Crystal	Symmetry	Case	lab value	Method	Remark	Result
Ni20B6Sn3	Fm-3m	-	-	DFT (LDA)	doubtful: the moment doesn't fit the electron count, so bands are partly filled on this k-mesh	largest spin moment on one atom 0.047 μB
TiNbCo4	F-43m	-	-	DFT-PBE	-	density of states within about 0.4 eV of the Fermi level 1.524 states/eV per atom; spin polarisation near the Fermi level -11.08 %; largest spin moment on one atom 0.426 μB
ScCuS2	P3m1	(11-20) surface, 5.6 Å film	-	HSEsol	-	ionization potential 5.63 eV
orthorhombic TlI	-	sheet, 1 layer	bulk TlI (Cmcm): band gap 2.8 eV	HSE06@PBE	-	calculated band gap 3.41 eV
γ-P3N5	Imm2	-	-	GLLB-SC	-	electron effective mass 1.01 m_e
ordered Na0.5Li0.5Ta0.5Nb0.5O3	R3	-	-	DFT-PBEsol	-	elastic constant C44 21.41 GPa; highest zone-centre vibration of the computed cell 785.3 cm⁻¹; energy of mixing from NaLiNb2O6 and NaLiTa2O6 in the R3 structure 1.028 meV/atom; Poisson's ratio (Hill average) 0.303; longitudinal speed of sound in a polycrystal 4.901 km/s; transverse speed of sound in a polycrystal 2.605 km/s
CsSrBr2Cl	Pm	-	-	rev-vdW-DF2	-	electron effective mass 0.37 m_e
ZnSnO3 (zinc tin oxide)	C2/m	(100) slab, 12.6 Å film	bulk ZnSnO3 (R-3): optical gap 3.7 eV (at an unstated temperature, by optical absorption)	HSE06@PBE	-	calculated smallest direct gap 2.308 eV
rock-salt PbSe	Fm-3m	point defect As(Se), 1 in 16	-	DFT-PBEsol	-	substitution energy 1.59 eV
TaMo2CuAl7	Cm	neutral Mo vacancy (next to 9 Al and 3 Cu), 33-atom cell	-	DFT-PBEsol	-	density of states within about 0.4 eV of the Fermi level 0.421 states/eV per atom
Au3Cu	P4/mmm	Zn substituting for Au (site 1 of 2), under +1.5% of biaxial strain in the (001) plane, 1 in 24	-	DFT-PBE	-	density of states within about 0.4 eV of the Fermi level 0.294 states/eV per atom
GeSb2Se2Te2	Cm	-	-	RPBE	doubtful: it includes the strain energy of another functional's geometry	formation energy -0.11 eV/atom
AlGaPBr	-	sheet	-	SevenNet-l3i5 (machine-learned potential)	-	formation energy -0.42 eV/atom
TiO2(B)	-	(100) slab, 5.8 Å film	TiO2 (rutile, P42/mnm): mean surface energy 2.2 J/m² (calorimetry)	SCAN	doubtful: it includes the strain energy of another functional's geometry	surface energy 0.59 J/m2
Na4Zn2SnGeO8	P-1	-	-	DFT-PBE	-	volume 11.4 Å³/atom
SiO2	I41/amd	(100) surface, 7.0 Å film	SiO2 (amorphous): ionisation energy 9.4 eV	DFT-PBE	-	ionization potential 7.11 eV
S-phase MgCuAl2	-	-	volume 16.55 Å³/atom (diffraction)	PET-MAD-S 1.6 (machine-learned potential)	-	volume 16.2 Å³/atom
Zn4S2SeTe	Cm	(010) surface, 6.1 Å film	-	DFT (LDA)	-	calculated band gap 1.98 eV
CoNiCu intermetallic	Imm2	(100) slab, 6.1 Å film	-	DFT-PBE	-	density of states within about 0.2 eV of the Fermi level 1.258 states/eV per atom; spin polarisation near the Fermi level -74.96 %; largest spin moment on one atom 1.869 μB
Ni2Cu3Al5 intermetallic	Cm	-	-	DFT-PBEsol	-	formation energy -0.39 eV/atom
TiNbAlC (titanium niobium aluminum carbide)	P-3m1	(11-20) slab, 4.6 Å film	-	DFT-PBE	-	density of states within about 0.2 eV of the Fermi level 0.727 states/eV per atom
InScZnO4 (indium scandium zinc oxide)	R3m	-	-	DFT-PBEsol	-	lattice constant a 3.395 Å; lattice constant c 26.38 Å; density 5.471 g/cm³; mean distance to the nearest neighbour 2.025 Å; shortest distance between two atoms 1.960 Å
ordered In0.75Al0.125Ga0.125P0.25Sb0.75	Imm2	-	-	MS2	doubtful: it includes the strain energy of another functional's geometry	energy of mixing from In3GaPSb3 and In3AlPSb3 in the Amm2 structure 0.320 meV/atom
ordered Sc0.5In0.5N	P4/mmm	-	-	MACE-MPA-0+D3(BJ) (machine-learned potential)	-	volume 12.0 Å³/atom